r2SCAN predicts that LiClO$_{4}$ (Pnma, No. 62) has a computed least direct gap of 6.88 eV.
RPBE gives orthorhombic perovskite LaGaO$_{3}$ a static dielectric constant of 32. In experiments on LaGaO3 (Pnma), the static permittivity is 25 (single crystal).
optB88-vdW gives perovskite KCoF$_{3}$ (Pm$\bar{3}$m, No. 221) a volume of 13 Å³/atom. Experiment gives it a volume of 13.49 Å³/atom (diffraction).
revPBE gives cubic Laves phase HoIr$_{2}$ a formation energy of -0.8 eV/atom.
r2SCAN+D3 gives rhombohedral AgTaO$_{3}$ (R3c, No. 161) a formation energy of -2.2 eV/atom.
r2SCAN gives GaV4S8 (F-43m) a lattice constant a of 9.715 Å. In the lab, GaV4S8 (F-43m) shows a = 9.665 Å (295 K, synchrotron powder X-ray diffraction).
r2SCAN0 predicts that sulvanite-type Cu$_{3}$NbS$_{4}$ (structure from r2SCAN relaxation) has a computed band gap of 3.5 eV.
G0W0@r2SCAN gives LiYF4 (I41/a) (on the r2SCAN structure) a computed band gap of 12.5 eV. In the lab, LiYF4 (I41/a) shows a band gap of 10.48 eV.